Crystal & Symmetry & Case & measured & Functional & V/N [A^3/atom] \\
\hline
cubic Ag12In3Au & Im-3m, no. 229 & - & - & r2SCAN & 18.1 \\
tetragonal AgIn5 & I4/mcm, no. 140 & - & - & HSE06 & 25.2 \\
Rh5Co & P-3m1 & +0.5% biaxial strain in the (0001) plane & - & MACE-MPA-0 (machine-learned potential) & 13.9 \\
trigonal Ba2MnO3 & P-3m1, no. 164 & - & Ba2MnO3 (Cc): volume = 17.88 Å³/atom (diffraction) & r2SCAN & 17.2 \\
rhombohedral Bi2Te3 & - & uniaxially strained by +2.4% along [0001] & unstrained Bi2Te3 (R-3m): volume = 33.87 Å³/atom (diffraction) & HSE06+D3 & 35.1 \\
tetragonal Mg2SnSiAs4 & I-4, no. 82 & -1% biaxial strain parallel to (100) & - & LDA & 24.5 \\
orthorhombic Co5Ni7 & Cmmm, no. 65 & - & - & MACE-MPA-0 (machine-learned potential) & 11.0 \\
orthorhombic Zr2CoNi & Amm2, no. 38 & - & - & PET-OMAD-S (machine-learned potential) & 15.9 \\
monoclinic AgInTe2 & P21, no. 4 & - & AgInTe2 (I-42d): volume = 33.02 Å³/atom (diffraction) & SevenNet-l3i5 (machine-learned potential) & 35.2 \\
CeMn3B2 & P6/mmm & - & - & SOGGA & 11.3 \\
tetragonal Zr5Te4 & I4/m, no. 87 & -4.5% biaxial strain parallel to (001) & unstrained Zr5Te4 (I4/m): volume = 24.74 Å³/atom (293 K, diffraction) & r2SCAN & 24.1 \\
Ru7Pt & P-6m2 & - & - & WC & 13.7 \\